First-principles data

ZrS2, nanosheet, two layers, turned 180°, S over Zr by PET-MAD-S 1.6+D3(BJ) (machine-learned potential) → binding energy per unit area between the two layers 0.323 J m-2
trigonal CoPdNi (space group P3m1) by DFT (r2SCAN) → magnetization M 0.99 μB/atom
HfCoNi (space group P-4m2), 2 + 2 superlattice by DFT-PBE → V/N 13.7 Å3/atom
GaTe, nanosheet, two layers, turned 180°, Te over a hollow by MACE-MPA-0+D3(BJ) (machine-learned potential) → binding energy per unit area between the two layers 0.311 J m-2
Cd2AsBr, nanosheet by hybrid DFT (HSE06) (remark: doubtful) → ionisation energy 4.85 eV
tetragonal ordered CdS0.5Se0.5 (space group P-4m2) by PET-MAD-S 1.6 (machine-learned potential) → formation energy from the elements -0.79 eV per atom
SnS2, sheet, two layers, turned 180°, S over S by HSEsol → computed band gap 2.22 eV
Ca4P2O (space group I4/mmm) by MACE-MPA-0 (machine-learned potential) → V/N 22.2 Å3/atom
CuPt-ordered GaP0.5As0.5 by HSE06@PBE → computed band gap 1.81 eV; vs expt.: GaP0.5As0.5 (alloy, F-43m): band gap = 2.0 eV (300 K)
Ga4N2PAs (space group Pm) by DFT (r2SCAN) → DOS within ~0.4 eV of EF 0.088 states/eV per atom
trigonal CrMoN2 (space group P-3m1) by DFT-PBE (remark: doubtful) → formation energy from the elements -0.44 eV per atom
monoclinic ordered SnS0.5Se0.25Te0.25 (space group Pm) by DFT-PBEsol → V/N 26.3 Å3/atom